Calculated properties

* CaZnBr$_{2}$ in R$\bar{3}$m, no. 166: GW (G0W0@HSE06) calculated band gap 4.5 eV
* bulk Janus 3R-MoSSe, (0001)-plane biaxial strain: -1.5%: rev-vdW-DF2 calculated band gap 0.8 eV; vs measured: MoSSe (Janus 1H monolayer, P3m1): optical gap = 1.75 eV (monolayer, 77 K, photoluminescence)